wurtzite ZnO (P63mc), uniaxial [1-100] strain of -1% by PW91 (remark: without LO-TO splitting) → highest phonon wavenumber at q = 0 (without LO–TO splitting) 543 cm^-1; vs measured: unstrained ZnO (P63mc): highest zone-centre phonon 551.7 cm⁻¹ (single crystal, 10 K, inelastic neutron scattering)
Zn2PBr (R3m), +2% biaxial strain in the (0001) plane, other dimensions held by PET-MAD-S 1.6+D3(BJ) (machine-learned potential) (remark: without LO-TO splitting) → highest phonon wavenumber at q = 0 (without LO–TO splitting) 372 cm^-1
Mo3ReSe8 (Pmm2) by GFN1-xTB (tight binding) (remark: doubtful: it relaxed to a cell whose proportions differ from the given one's by over 8%; without LO-TO splitting) → highest phonon wavenumber at q = 0 (without LO–TO splitting) 290 cm^-1
ZnTiCS (R3m) by SevenNet-l3i5 (machine-learned potential) (remark: without LO-TO splitting) → highest phonon wavenumber at q = 0 (without LO–TO splitting) 757 cm^-1
BaCaCd2Si2 (Pmm2) by PET-MAD-S 1.6 (machine-learned potential) (remark: without LO-TO splitting) → highest phonon wavenumber at q = 0 (without LO–TO splitting) 316 cm^-1
rock-salt ZrN by revPBE (remark: without LO-TO splitting) → highest phonon wavenumber at q = 0 (without LO–TO splitting) 466 cm^-1
KScFe2O4 (P4/mmm) by PET-OMat-S (machine-learned potential) (remark: without LO-TO splitting) → highest phonon wavenumber at q = 0 (without LO–TO splitting) 616 cm^-1
HfSnSi2O8 (I-4m2), (001)-plane biaxial strain: -1.2% by GGA-PBE (remark: without LO-TO splitting) → highest phonon wavenumber at q = 0 (without LO–TO splitting) 986 cm^-1
Cd4S2SeTe (Cm) by SevenNet-0 (machine-learned potential) (remark: without LO-TO splitting) → highest phonon wavenumber at q = 0 (without LO–TO splitting) 228 cm^-1
LiPt3B (P6/mmm) by PET-OMat-S (machine-learned potential) (remark: without LO-TO splitting) → highest phonon wavenumber at q = 0 (without LO–TO splitting) 636 cm^-1
hexagonal BaCl2 by SevenNet-l3i5+D3(BJ) (machine-learned potential) (remark: without LO-TO splitting) → highest phonon wavenumber at q = 0 (without LO–TO splitting) 218 cm^-1
Pb3Mg3Sb2WO14 (P321) by CHGNet 0.3.0 (machine-learned potential) (remark: without LO-TO splitting) → highest phonon wavenumber at q = 0 (without LO–TO splitting) 694 cm^-1
C11b NbSi2 (I4/mmm), (001)-plane biaxial strain: +1% by GGA-PBE (remark: without LO-TO splitting) → highest phonon wavenumber at q = 0 (without LO–TO splitting) 336 cm^-1
W4Ti (R-3m) by EAM (force field) (remark: without LO-TO splitting) → highest phonon wavenumber at q = 0 (without LO–TO splitting) 303 cm^-1
NbSiC2 (P3m1) by PET-MAD-S 1.6 (machine-learned potential) (remark: without LO-TO splitting) → highest phonon wavenumber at q = 0 (without LO–TO splitting) 826 cm^-1
Au3Ag2 (P4/mmm) by PET-OMat-S (machine-learned potential) (remark: without LO-TO splitting) → highest phonon wavenumber at q = 0 (without LO–TO splitting) 139 cm^-1
BaNCTeCl (P21/m) by GGA-PBE (remark: without LO-TO splitting) → highest phonon wavenumber at q = 0 (without LO–TO splitting) 2060 cm^-1
Bi4Te2Se (R-3m) by GFN1-xTB (tight binding) (remark: without LO-TO splitting) → highest phonon wavenumber at q = 0 (without LO–TO splitting) 186 cm^-1
SiGeS4 (P21) by MACE-MPA-0 (machine-learned potential) (remark: without LO-TO splitting) → highest phonon wavenumber at q = 0 (without LO–TO splitting) 455 cm^-1
YSeH (P-6m2), uniaxial [11-20] strain of -2.4% by PET-OMAD-S+D3(BJ) (machine-learned potential) (remark: without LO-TO splitting) → highest phonon wavenumber at q = 0 (without LO–TO splitting) 1232 cm^-1
TiSi2O6 (C2), (100)-plane biaxial strain: -1% by GGA-PBEsol (remark: without LO-TO splitting) → highest phonon wavenumber at q = 0 (without LO–TO splitting) 1084 cm^-1
ordered Ge0.25Si0.75O2 (Immm), (001)-plane biaxial strain: -1.5% by GGA-PBEsol (remark: without LO-TO splitting) → highest phonon wavenumber at q = 0 (without LO–TO splitting) 935 cm^-1
YScO3 (I4/mcm) by MACE-MPA-0 (machine-learned potential) (remark: without LO-TO splitting) → highest phonon wavenumber at q = 0 (without LO–TO splitting) 789 cm^-1
Li2TaNbO6 (C2) by GGA-PBEsol (remark: without LO-TO splitting) → highest phonon wavenumber at q = 0 (without LO–TO splitting) 761 cm^-1
K3In3Bi2 (P-6m2) by PET-OMat-S (machine-learned potential) (remark: without LO-TO splitting) → highest phonon wavenumber at q = 0 (without LO–TO splitting) 148 cm^-1
MnFe2Pd4Pt5 (Pmm2) by SevenNet-l3i5 (machine-learned potential) (remark: without LO-TO splitting) → highest phonon wavenumber at q = 0 (without LO–TO splitting) 229 cm^-1
Ta2MoHg (Fm-3m) by GGA-PBEsol (remark: without LO-TO splitting) → highest phonon wavenumber at q = 0 (without LO–TO splitting) 188 cm^-1
CuAl (Pm-3m) by EAM (force field) (remark: without LO-TO splitting) → highest phonon wavenumber at q = 0 (without LO–TO splitting) 240 cm^-1
SrMgFeH6 (F-43m), lattice parameters set to BaMgFeH6 values by GGA-PBEsol (remark: doubtful; without LO-TO splitting) → highest phonon wavenumber at q = 0 (without LO–TO splitting) 1705 cm^-1
rock-salt YSb (Fm-3m) by GGA-PBE (remark: without LO-TO splitting) → highest phonon wavenumber at q = 0 (without LO–TO splitting) 159 cm^-1
orthorhombic SiSe2 (Ibam) by PET-MAD-S 1.6+D3(BJ) (machine-learned potential) (remark: without LO-TO splitting) → highest phonon wavenumber at q = 0 (without LO–TO splitting) 510 cm^-1; vs measured: highest zone-centre phonon 515 cm⁻¹ (bulk chain structure of edge-sharing tetrahedra, Raman)
trigonal Te (P3221), +3.6% uniaxial strain along [0001] by LDA (remark: without LO-TO splitting) → highest phonon wavenumber at q = 0 (without LO–TO splitting) 121 cm^-1; vs measured: unstrained Te (crystalline tellurium, P3121): highest zone-centre phonon 142 cm⁻¹ (Raman scattering)